DFT results

Task: estimate the LDA result for a (110) film of CaZnIn4 (about 13 Å thick (on the ordered crystal's own axes), with Sr for the outermost Ca).
Answer: work function 3.2 eV

Q: What does PBEsol give for Mn substituting for Cr (9-fold site) in Cr2As in P4/nmm (1 in 16) (remark: doubtful)?
A: The density of states within about 0.4 eV of the Fermi level is 0.940 states/eV per atom, the spin polarisation near the Fermi level is -17.86 %, the net spin moment of the cell is 4.863 μB and the largest spin moment on one atom is 1.879 μB.

Q: What does r²SCAN+rVV10+SOC give for a sheet of FeWO4Cl in P4/nmm (1 layer) (remark: not the ground state)?
A: The largest spin moment on one atom is 4.043 μB and the largest orbital moment on one atom, in size is 0.005 μB.

Task: estimate the r²SCAN+SOC result for Sc4PSe2S in P2/m.
Answer: density of states within about 0.4 eV of the Fermi level 0.452 states/eV per atom

Q: What does PBEsol give for substitutional Bi on the Ca site in cubic pyrochlore calcium pyrotantalate (1 out of 8)?
A: The substitution energy is 5.6 eV.

Task: estimate the HSE06 result for InKSbH in R3m.
Answer: volume 29 Å³/atom

Task: estimate the r2SCAN result for substitutional Si on the As site (next to 1 Al and 3 In) in ordered In0.4Al0.6As0.4Sb0.6 in Cm (1 out of 6).
Answer: lattice constant a 7.537 Å, lattice constant b 4.355 Å, lattice constant c 17.84 Å, mean distance from the doped site to its 4 nearest neighbours 2.542 Å and change in volume per atom -0.135 %

Task: estimate the HSE06 result for RhIrMo4Nb2 in Pm.
Answer: density of states within about 0.4 eV of the Fermi level 0.791 states/eV per atom

Q: What does r2SCAN give for substitutional Lu on the Sc site in Au2RhSc in P4/mmm (1 out of 8)?
A: The substitution energy is -0.1 eV.

Task: estimate the rev-vdW-DF2 result for a (001)-oriented surface of InPt3Rh in Cmcm (3.9 Å thick) (remark: doubtful: it includes the strain energy of another functional's geometry).
Answer: surface energy 1.9 J/m2

Task: estimate the PET-OMAD-S (machine-learned potential) result for substitutional Ge on the Si site in Ir2Si in Pnma (1 out of 8).
Answer: substitution energy 1.2 eV

Q: What does r2SCAN give for substitutional Fe on the Mo site (site 2 of 2) in Mo2WZrS8 in P3m1 (1 out of 8) (remark: doubtful: it includes the strain energy of another functional's geometry)?
A: The substitution energy is 3.2 eV.

Q: What does AM05 give for a neutral Rh-on-Au antisite in AuRhNb in I4mm (27-atom simulation cell)?
A: The density of states within about 0.4 eV of the Fermi level is 0.606 states/eV per atom.

Q: What does r2SCAN give for BaI2O6 in C2/c?
A: The formation energy is -1.2 eV/atom.
As measured, BaI2O6 (C2/c) has a formation enthalpy of -1027 kJ/mol (298 K).

Task: estimate the MEAM (force field) result for a neutral Ni interstitial in Ni in Fm-3m (27-atom cell, from the pure elements).
Answer: formation energy 7.1 eV

Task: estimate the r2SCAN result for a (110)-oriented surface of AlRh2Nb in P4/mmm (6.1 Å thick).
Answer: work function 4.5 eV

Q: What does MACE-MPA-0 (machine-learned potential) give for a (100)-oriented surface of La2MgSiO6 in I4/m (10.7 Å thick)?
A: The surface energy is 1.0 J/m2.

Q: What does HSE06 give for a (010)-oriented surface of Bi2Ba5O2 in C2/m (8.3 Å thick)?
A: The computed smallest direct gap is 0.215 eV.

Q: What does PBEsol give for Pd3Se4 in C2/m?
A: The volume is 19 Å³/atom.

Task: estimate the PBEsol result for a (110)-oriented surface of Ga4PdLa in Cmcm (4.2 Å thick).
Answer: mean distance to the nearest neighbour 2.578 Å, distance between the film's outermost nuclei 2.620 Å and shortest distance between two atoms 2.484 Å

Task: estimate the PBEsol result for GaZn2Ag in P4/mmm (remark: doubtful: the k-mesh, or the interpolation on it, may be too coarse).
Answer: density of states within about 0.4 eV of the Fermi level 0.261 states/eV per atom

Q: What does r²SCAN-L give for Pb5SnSeTe5 in Pm (remark: doubtful: it includes the strain energy of another functional's geometry)?
A: The formation energy is -0.5 eV/atom.

Task: estimate the LDA result for a (100)-oriented surface of CoRh2Mo in I4/mmm (7.5 Å thick).
Answer: work function 4.7 eV

Q: What does LDA give for a neutral Na-on-Pb antisite (site 1 of 2) in KNaPb2Br6 in R3 (30-atom cell) (remark: doubtful: the moment doesn't fit the electron count, so bands are partly filled on this k-mesh)?
A: The net spin moment of the cell is 0.505 μB and the largest spin moment on one atom is 0.046 μB.

Task: estimate the r2SCAN result for substitutional Bi on the Sn site (site 2 of 3) in Sn3Pb3SSe5 in P3m1 (1 out of 12).
Answer: lattice constant a 4.290 Å, lattice constant c 21.15 Å, mean distance from the doped site to its 6 nearest neighbours 2.941 Å and change in volume per atom -0.226 %

Q: What does PBEsol give for KO3Br in R3m?
A: The volume is 17 Å³/atom.
Measurements on KO3Br (R3m) find a volume of 16.95 Å³/atom (diffraction).

Q: What does PET-OMat-S (machine-learned potential) give for substitutional Ga on the Al site (site 1 of 2) in Al3Mn in I4/mmm (1 out of 27)?
A: The substitution energy is 0.2 eV.

Q: What does r²SCAN+D3(BJ)-ATM give for substitutional Zn on the vanadium site in indium vanadate-V (1 out of 4)?
A: The net spin moment of the cell is 3 μB and the largest spin moment on one atom is 0.791 μB.

Q: What does PBEsol give for CuIr3Hf4 in Pmm2?
A: The density of states within about 0.4 eV of the Fermi level is 0.614 states/eV per atom.

Q: What does HSEsol give for the (100) surface of YbCuAs2 in P4/nmm (5.8 Å film)?
A: The work function is 4.7 eV.

Task: estimate the PET-OMat-S (machine-learned potential) result for K4Mg4As2BiSb in I4mm.
Answer: formation energy -0.6 eV/atom

Q: What does rev-vdW-DF2 give for a sheet of HfSbS4 in C2/m (layer count 1) (remark: doubtful)?
A: The work function is 6.2 eV.